* orthorhombic IrSi: r²SCAN volumetric mass density 12.95 g cm⁻³, ΔE vs. competing phases -28 meV per atom, cohesive energy per atom 6.63 eV/atom, Fermi-level density of states 0.35 per eV per atom [experimental value: density = 13.067 g/cm³ (MnP type, X-ray density)]
* Si: the Si(001) surface with 1 B, 1 Cl and 2 H added, structure c2870d: r²SCAN energy difference ΔE with respect to the starting configuration -4.87 eV
* Cs2PdPt2S4 (Cmcm), (100) surface: r2SCAN+rVV10 IP 3.49 eV
* LaCuPb (P6₃mc): r²SCAN cell volume per atom 25.5 Å3/atom
* tetragonal zircon BiVO₄ (I4₁/amd): r²SCAN electron polaron level below the CBM 1.04 eV, self-trapping energy of the electron polaron 0.47 eV
* Zr₂RePd (Fm3̄m), compare: structure: RPBE against the same structure ΔE (RPBE) relative to the lower-lying structure in the trial report 55 meV per atom
* ThRu₃Si₂ (101̄1) surface (P6/mmm): r2SCAN+rVV10 surface energy per unit area 2.42 J m⁻²
* ScRuP (P-62m): r²SCAN E_f -1.29 eV/atom
* Te₂I (P4/nmm), compare: structure: LDA V_LDA 35.28 Å3/atom, LDA-calculated formation enthalpy ΔH_f at 0 K 0.007 eV/atom [experimental value: Te2I (Pnma): volume = 35.98 Å³/atom (diffraction)]
* ThTc₂ (P6₃/mmc): GGA-PBE magnetic moment per atom 0.00 μ_B/atom
* AuCu3-type MgPd₃: r²SCAN cell volume per atom 15.2 Å3/atom
* CsY2Te3 (P63/mmc): GGA-PBE magnetic moment per atom 0.00 μ_B/atom
* TlSnF3 (R3c): HSE06 calculated minimum direct energy gap 4.06 eV
* ZrSiSe (P4/nmm): r2SCAN+rVV10 cell volume per atom 18.6 Å3/atom [experimental value: volume = 18.30 Å³/atom (diffraction)]
* P-doped (10^18 cm⁻³) ZnSe alloyed with 50% ZnTe and grown at 600 °C with an anion share of 0.5: r2SCAN log₁₀ of the valence-band hole concentration in cm⁻³ 17.66, acceptor energy level 0.0924 eV, log10 of the solubility limit in cm⁻³ 18.44, solute supersaturation Δμ -0.143 eV
* ThN₂H₂ (P2₁/c): HSE06 calculated minimum direct energy gap 3.89 eV